full-Heusler HfPd2Sn; MACE-MPA-0 (machine-learned potential); isotropic shear modulus μ (Hill approximation): 40.81 GPa; Hill-averaged Young's modulus: 112.0 GPa; C11: 175.6 GPa; C12: 131.6 GPa; C44: 61.66 GPa; Hill-averaged Poisson ratio: 0.372
Cs2PuBr5Cl in Cm, no. 8; PBEsol; isotropic shear modulus μ (Hill approximation): 4.95 GPa; Hill-averaged Young's modulus: 12.98 GPa; Γ-point frequency of the computational cell's topmost phonon branch: 261.7 cm^-1; highest spin magnetic moment among all atomic sites: 4.030 μ_B; mixing enthalpy with respect to P-3m1 Cs2PuCl6 and P-3m1 Cs2PuBr6: 1.523 meV atom⁻¹; Hill-averaged Poisson ratio: 0.312
TiNi2Si2 in P4/mbm; PET-OMat-S (machine-learned potential); isotropic shear modulus μ (Hill approximation): 63.63 GPa; Hill-averaged Young's modulus: 169.7 GPa; C11: 314.6 GPa; C12: 117.1 GPa; C13: 99.17 GPa; C33: 275.0 GPa
ZrPtSi in Pnma; PET-OMAD-S (machine-learned potential); isotropic shear modulus μ (Hill approximation): 93.28 GPa; Hill-averaged Young's modulus: 238.2 GPa; Hill-averaged Poisson ratio: 0.277; longitudinal sound speed in the polycrystalline material: 5.281 km/s; shear sound speed (polycrystalline): 2.933 km/s; elastic Debye temperature θ_D: 385.6 K
YB2C2 in I4/mcm, no. 140; PET-OMAD-S (machine-learned potential); isotropic shear modulus μ (Hill approximation): 123.0 GPa; Hill-averaged Young's modulus: 301.1 GPa; C11: 511.8 GPa; C12: 197.2 GPa; C13: 55.43 GPa; C33: 210.8 GPa [experimental value: YB2C2 (P4/mbm): shear modulus 87 GPa (polycrystal), Young's modulus 207 GPa (polycrystal)]
Mg3Zn2STe4 in Cm, no. 8; PBEsol; isotropic shear modulus μ (Hill approximation): 16.52 GPa; Hill-averaged Young's modulus: 44.12 GPa; Hill-averaged Poisson ratio: 0.335; longitudinal sound speed in the polycrystalline material: 3.932 km/s; shear sound speed (polycrystalline): 1.959 km/s
Ca2MgNAs in P4/mmm; LDA; isotropic shear modulus μ (Hill approximation): 65.51 GPa; Hill-averaged Young's modulus: 154.0 GPa; C11: 177.3 GPa; C12: 18.63 GPa; C13: 36.59 GPa; C33: 174.4 GPa
ZnIn2SnN4 in I-42m, no. 121; MACE-MPA-0+D3(BJ) (machine-learned potential); isotropic shear modulus μ (Hill approximation): 54.80 GPa; Hill-averaged Young's modulus: 145.3 GPa; C11: 178.6 GPa; C12: 116.5 GPa; C13: 120.2 GPa; C33: 182.3 GPa
InGa4As4Bi in Imm2, no. 44; PBEsol; isotropic shear modulus μ (Hill approximation): 30.96 GPa; Hill-averaged Young's modulus: 78.97 GPa; Hill-averaged Poisson ratio: 0.275; longitudinal sound speed in the polycrystalline material: 4.116 km/s; shear sound speed (polycrystalline): 2.292 km/s; elastic Debye temperature θ_D: 258.4 K
Ga2Al2P3Sb in C2, no. 5; GFN1-xTB (tight binding); isotropic shear modulus μ (Hill approximation): 34.46 GPa; Hill-averaged Young's modulus: 88.78 GPa; Hill-averaged Poisson ratio: 0.288; Vickers hardness (empirical model): 5.203 GPa; longitudinal sound speed in the polycrystalline material: 5.586 km/s; shear sound speed (polycrystalline): 3.046 km/s
LaCoNiAs2 in I-4m2, no. 119; MACE-MPA-0 (machine-learned potential); isotropic shear modulus μ (Hill approximation): 44.84 GPa; Hill-averaged Young's modulus: 117.1 GPa; C11: 199.8 GPa; C12: 57.56 GPa; C13: 79.86 GPa; C33: 105.4 GPa
Y2ScInO in P4/mmm; SevenNet-l3i5 (machine-learned potential); isotropic shear modulus μ (Hill approximation): 35.83 GPa; Hill-averaged Young's modulus: 96.01 GPa; C11: 136.0 GPa; C12: 62.52 GPa; C13: 88.96 GPa; C33: 161.4 GPa
Cd2Cl3Br in Pmm2; PET-OMat-S+D3(BJ) (machine-learned potential); isotropic shear modulus μ (Hill approximation): 8.32 GPa; Hill-averaged Young's modulus: 21.93 GPa; Hill-averaged Poisson ratio: 0.319
delafossite AgInO2; r2SCAN; isotropic shear modulus μ (Hill approximation): 31.60 GPa; Hill-averaged Young's modulus: 87.51 GPa; C11: 180.7 GPa; C12: 75.24 GPa; C13: 86.95 GPa; C33: 322.8 GPa
TaNb3Sn2 in Amm2, no. 38; PET-OMat-S (machine-learned potential); isotropic shear modulus μ (Hill approximation): 75.41 GPa; Hill-averaged Young's modulus: 194.0 GPa; Hill-averaged Poisson ratio: 0.286; longitudinal sound speed in the polycrystalline material: 5.027 km/s; shear sound speed (polycrystalline): 2.751 km/s; elastic Debye temperature θ_D: 340.1 K
La3YO8 in Cm, no. 8; PBEsol; isotropic shear modulus μ (Hill approximation): 53.81 GPa; Hill-averaged Young's modulus: 142.4 GPa; Hill-averaged Poisson ratio: 0.323; longitudinal sound speed in the polycrystalline material: 5.830 km/s; shear sound speed (polycrystalline): 2.980 km/s
YNiAg in Cmcm; PET-OMat-S (machine-learned potential); isotropic shear modulus μ (Hill approximation): 31.91 GPa; Hill-averaged Young's modulus: 85.26 GPa; Hill-averaged Poisson ratio: 0.336; longitudinal sound speed in the polycrystalline material: 4.160 km/s; shear sound speed (polycrystalline): 2.069 km/s; elastic Debye temperature θ_D: 259.2 K
TlScTe2 in R3m, no. 160; LDA; isotropic shear modulus μ (Hill approximation): 22.66 GPa; Hill-averaged Young's modulus: 57.74 GPa; C11: 65.88 GPa; C12: 25.34 GPa; C13: 30.33 GPa; C33: 82.48 GPa
Ba2AlAu in Amm2, no. 38; MACE-MPA-0 (machine-learned potential); isotropic shear modulus μ (Hill approximation): 7.64 GPa; Hill-averaged Young's modulus: 20.65 GPa; Hill-averaged Poisson ratio: 0.352; longitudinal sound speed in the polycrystalline material: 2.405 km/s; shear sound speed (polycrystalline): 1.150 km/s; elastic Debye temperature θ_D: 116.8 K
MgCd2Zn2Se5 in I-4m2; PET-MAD-S 1.6 (machine-learned potential); isotropic shear modulus μ (Hill approximation): 20.36 GPa; Hill-averaged Young's modulus: 54.10 GPa; C11: 84.54 GPa; C12: 26.81 GPa; C13: 44.74 GPa; C33: 71.96 GPa
Rb2HgSe in Fm-3m, no. 225; vdW-DF; isotropic shear modulus μ (Hill approximation): 8.80 GPa; Hill-averaged Young's modulus: 23.14 GPa; C11: 30.32 GPa; C12: 16.15 GPa; C44: 10.17 GPa
TiZn2Sb in I-4m2, no. 119; MACE-MPA-0 (machine-learned potential); isotropic shear modulus μ (Hill approximation): 59.13 GPa; Hill-averaged Young's modulus: 148.9 GPa; C11: 169.5 GPa; C12: 97.14 GPa; C13: 53.47 GPa; C33: 184.0 GPa
LiHfRhGe in F-43m, no. 216; PBEsol; isotropic shear modulus μ (Hill approximation): 72.48 GPa; Hill-averaged Young's modulus: 188.0 GPa; C11: 209.5 GPa; C12: 126.8 GPa; C44: 105.5 GPa
Ta2Nb3N5 in P-6m2; PET-OMat-S (machine-learned potential); isotropic shear modulus μ (Hill approximation): 215.3 GPa; Hill-averaged Young's modulus: 529.9 GPa; C11: 604.8 GPa; C12: 188.2 GPa; C13: 152.2 GPa; C33: 764.1 GPa
MgCdHg2Se4 in I-42m, no. 121; PBEsol; isotropic shear modulus μ (Hill approximation): 14.49 GPa; Hill-averaged Young's modulus: 39.66 GPa; C11: 61.58 GPa; C12: 45.45 GPa; C13: 44.50 GPa
SrCaO2 in I41/amd, no. 141; PBEsol; isotropic shear modulus μ (Hill approximation): 67.15 GPa; Hill-averaged Young's modulus: 165.6 GPa; ΔE (vs. R-3m phase): 6.06 meV atom⁻¹; Hill-averaged Poisson ratio: 0.233; longitudinal sound speed in the polycrystalline material: 6.654 km/s
BaMgTe2 in R-3m, no. 166; PET-MAD-S 1.6 (machine-learned potential); isotropic shear modulus μ (Hill approximation): 19.89 GPa; Hill-averaged Young's modulus: 51.36 GPa; C11: 63.08 GPa; C12: 30.97 GPa; C13: 27.67 GPa; C33: 70.48 GPa
CaSr5As4 in P-3m1, no. 164; PET-MAD-S 1.6 (machine-learned potential); isotropic shear modulus μ (Hill approximation): 15.61 GPa; Hill-averaged Young's modulus: 40.46 GPa; C11: 66.46 GPa; C12: 32.25 GPa; C13: 29.47 GPa; C33: 28.00 GPa
La6Zn4AlIn in I4/mmm; SevenNet-l3i5 (machine-learned potential); isotropic shear modulus μ (Hill approximation): 15.62 GPa; Hill-averaged Young's modulus: 42.27 GPa; C11: 77.03 GPa; C12: 21.95 GPa; C13: 44.02 GPa; C33: 57.31 GPa
Al5P2AsSb2 in R3m, no. 160; PBEsol; isotropic shear modulus μ (Hill approximation): 35.84 GPa; Hill-averaged Young's modulus: 91.28 GPa; C11: 120.6 GPa; C12: 41.82 GPa; C13: 36.33 GPa
CdHg4Se4Te in Cm, no. 8; Stillinger-Weber (force field); isotropic shear modulus μ (Hill approximation): 19.49 GPa; Hill-averaged Young's modulus: 51.69 GPa; Hill-averaged Poisson ratio: 0.326; longitudinal sound speed in the polycrystalline material: 3.122 km/s; shear sound speed (polycrystalline): 1.585 km/s; elastic Debye temperature θ_D: 172.0 K
Ba2NiAgN in P4/mmm, no. 123; SevenNet-0 (machine-learned potential); isotropic shear modulus μ (Hill approximation): 16.74 GPa; Hill-averaged Young's modulus: 44.56 GPa; C11: 69.61 GPa; C12: 25.95 GPa; C13: 20.55 GPa; C33: 133.6 GPa